Computed values

PET-OMat-S (machine-learned potential) run on weberite-type NbLa3O7 (No. 62), biaxially strained by +2.4% in the (100) plane finished: E_strain = 10.25 meV/atom, average in-plane normal stress (+ tensile, − compressive) = 4.325 GPa
TM run on Al3TiHf4 (No. 69), biaxially strained by +4.5% in the (001) plane finished: calculated electronic band gap = 0.0 eV
HSE06 run on PtHfSr2O6 (No. 12), at 5 GPa finished: average volume per atom = 13 Å^3/atom
PET-OMat-S (machine-learned potential) run on CoPt2NiSc4 (No. 166) finished: elastic modulus C44 = 32.12 GPa, VRH Poisson's ratio = 0.363, isotropic aggregate V_P = 4.495 km/s, speed of sound (shear waves, polycrystal) = 2.083 km/s, Debye temperature from elastic constants = 272.4 K
r²SCAN run on CuCaTe2 (No. 123) finished: formation energy from the elements = -0.7 eV per atom
GGA-PBEsol run on NbTa5 (No. 164) (remark: doubtful) finished: electronic density of states near the Fermi level (within about 0.2 eV) = 1.270 states/eV per atom
r²SCAN run on Li2O (Pnma), +3% biaxial strain in the (100) plane finished: average volume per atom = 8 Å^3/atom [measured: unstrained Li2O (Fm-3m): volume 8.26 Å³/atom (diffraction)]
GGA-PBEsol run on Li2GeSe3 (Imm2) finished: formation energy from the elements = -0.7 eV per atom
PET-OMat-S (machine-learned potential) run on RhSc2Mg (No. 123) finished: modulus of rigidity (Hill average) = 32.72 GPa, Hill-averaged Young's modulus = 84.62 GPa, elastic modulus C11 = 120.2 GPa, elastic modulus C12 = 66.30 GPa, elastic modulus C13 = 51.07 GPa, elastic modulus C33 = 70.19 GPa
HSE06 run on RuZr2Si3 (No. 194) finished: wavenumber of the lowest-lying optical phonon at the Brillouin zone centre (negative if imaginary) = 128.1 cm⁻¹
r2SCAN+rVV10 run on Pt2HfSe4Te2 (No. 8), biaxially strained by +2% in the (001) plane finished: electronic density of states near the Fermi level (within about 0.2 eV) = 0.131 states/eV per atom
WC run on Cu2AlYO2Se2 (No. 99) (remark: doubtful: it includes the strain energy of another functional's geometry) finished: formation energy from the elements = -1.6 eV per atom
PET-OMat-S (machine-learned potential) run on MnBSi (P21/m) finished: average volume per atom = 10 Å^3/atom
PET-OMat-S (machine-learned potential) run on InAu2Bi (Amm2) finished: ΔE vs. Pmmn order = 15.75 meV/atom
PET-OMat-S (machine-learned potential) run on WNbGe (No. 129) finished: formation energy from the elements = -0.1 eV per atom
HSE06 run on MoW5Nb4 (No. 123) (remark: doubtful: it includes the strain energy of another functional's geometry) finished: formation energy from the elements = -0.1 eV per atom
rVV10 run on R-Nb2O5 (C2/m) finished: volumetric mass density = 4.375 g/cm³, mean nearest-neighbour distance = 1.876 Å, cell parameter a = 13.06 Å, lattice parameter b = 3.855 Å, unit cell dimension c = 4.009 Å, angle between the a and c axes of the conventional cell = 90.67 ° [measured: Nb2O5 (phase not stated): density 4.47 g/cm³]
r2SCAN+D4 run on C6Cl2N2S4 (No. 14), biaxially strained by +2.4% in the (001) plane (remark: doubtful) finished: hole eff. mass (directional harmonic avg.) = 3.488 m₀
EAM (force field) run on L12 AlFe3 (No. 221) finished: K_0 = 97 GPa [measured: AlFe3 (Fm-3m): bulk modulus 136 GPa (298 K, isothermal)]
GGA-PBEsol run on Ni2Pt5 (No. 139), +1.5% [110] uniaxial strain, lateral dimensions fixed finished: mean nearest-neighbour distance = 2.608 Å, distance from platinum to the closest atom in its first coordination shell = 2.581 Å, longest Pt bond length in the first coordination shell = 3.139 Å
r²SCAN run on C6H10O6 (No. 5), at 2 GPa finished: calculated minimum direct band gap = 4.685 eV
HSE06 run on RhNiCo2W2 (No. 5), biaxially strained by -1.6% in the (001) plane finished: electronic density of states near the Fermi level (within about 0.2 eV) = 0.534 states/eV per atom, E_strain = 12.18 meV/atom, average in-plane normal stress (+ tensile, − compressive) = -10.10 GPa
GGA-PBEsol run on AlZn2Ni (No. 194), at the lattice parameters of PtZn2Al finished: electronic density of states near the Fermi level (within about 0.2 eV) = 0.280 states/eV per atom
r2SCAN+D3(BJ) run on SiBr4 (No. 15) (remark: doubtful) finished: hole eff. mass (directional harmonic avg.) = 2.580 m₀
GGA-PBEsol run on Co3Fe3Mn2Hf4 (No. 12) finished: wavenumber of the lowest-lying optical phonon at the Brillouin zone centre (negative if imaginary) = 66.27 cm⁻¹
rev-vdW-DF2 run on V2ZrMoSe8 (No. 10), at 1 GPa finished: average volume per atom = 20 Å^3/atom
vdW-DF-cx run on MnIr5Ta2 (No. 38) finished: magnetic moment per atom = 0.3 μB/atom
HSE06 run on Ga8Pt6Si (No. 148) finished: calculated electronic band gap = 0.0 eV
GW (G0W0@HSE06) run on K4Na2SbBi (P-6m2), -3.6% uniaxial strain along [1-100], other dimensions held finished: calculated electronic band gap = 0.9 eV
HSE06 run on CuAu-ordered InCuS2 (No. 115), biaxially strained by -0.8% in the (001) plane finished: calculated electronic band gap = 1.3 eV [measured: unstrained InCuS2 (I-42d): band gap 1.5 eV (optical absorption and thermoreflectance)]
PBEsol+DMFT run on Ni4Pt4Fe (No. 139), uniaxial [100] strain of -2.4% finished: largest local d moment surviving at long times in the paramagnet = 2.706 μ_B, largest equal-time local magnetic moment of any d shell = 2.898 μ_B
LDA run on Al2NiRu (No. 123) finished: electronic density of states near the Fermi level (within about 0.2 eV) = 0.263 states/eV per atom, average Fermi velocity = 5.763 10⁵ m/s